First-principles data

We ran r²SCAN on Tl2NiPt3Se6 (P-3m1) and found that its nearest neighbours (Ni–Se) is 2.42 Å, its nearest neighbours (Pt–Se) is 2.47 Å and its nearest neighbours (Tl–Pt) is 2.99 Å.

When trigonal SrCd2Sb2 (No. 164) is calculated with r2SCAN+rVV10 shifted to the HSE06 gap, the refractive index at long wavelengths is 3.52, the electronic permittivity is 12.4, the refractive index at 589 nm is 4.22, the birefringence at long wavelengths is 0.193, the birefringence at 589 nm is 0.004 and the onset of direct absorption at 1 per μm is 0.85 eV.

We ran r2SCAN+U+rVV10 shifted to the HSE06 gap on triclinic VSe2F5 (No. 2) and found that its refractive index at 589 nm (along a) is 0.15, its refractive index at 589 nm (at 16° from c) is 1.79 and its refractive index at 589 nm (at 27° from b) is 2.47.

We ran r²SCAN on Li3SbS4 (I-42m) and found that its calculated least direct gap is 2.68 eV and its calculated band gap with spin-orbit coupling is 2.62 eV.

We ran r²SCAN on Y3Cu9Al2 (Immm) and found that its formation energy is -0.3 eV per atom.

We ran r2SCAN+rVV10 on monoclinic SnH2F2 (No. 4) and found that its formation energy is -1.4 eV per atom.

When triclinic C12H17Cl2NO4 (No. 2) is calculated with r2SCAN+rVV10, the hole mass (at 5° from [111]) is 6.1 m_e, the hole mass (at 16° from [1−10]) is 24 m_e and the hole mass (at 2° from [11−1]) is 44 m_e.

We ran r2SCAN+rVV10 on trigonal BiHfSe (No. 156) and found that its shear modulus is 20.3 GPa, its Young's modulus is 50.6 GPa, its Poisson ratio is 0.25, its density is 9.61 g/cm³, its hydrostatic bulk modulus is 31.1 GPa and its universal anisotropy index is 1.7.

We ran r2SCAN+U+rVV10 on orthorhombic Rb2CuBr3Cl (No. 71) and found that its electrons per atom (filled shells, Cl 3p) is 5.6 and its band centre from the Fermi level (filled shells, Cl 3p) is -2.25 eV.

We ran r2SCAN + SOC on rhombohedral K2BaCdBr6 (No. 146) and found that its valence spin splitting is 14 meV, its valence spin splitting coefficient α is 0.13 eV Å and its conduction spin splitting is 0.00 meV.

We ran r²SCAN on monoclinic PdSnP (No. 14) and found that its shear modulus is 48.5 GPa, its Young's modulus is 127 GPa, its Poisson ratio is 0.31, its density is 7.35 g/cm³, its hydrostatic bulk modulus is 106 GPa and its universal anisotropy index is 2.4.

When hexagonal Gd2Ni17 (No. 194) is calculated with r²SCAN, the volume is 12 Å³ per atom. When Gd2Ni17 (P63/mmc) is measured, the volume is 13.02 Å³/atom (diffraction).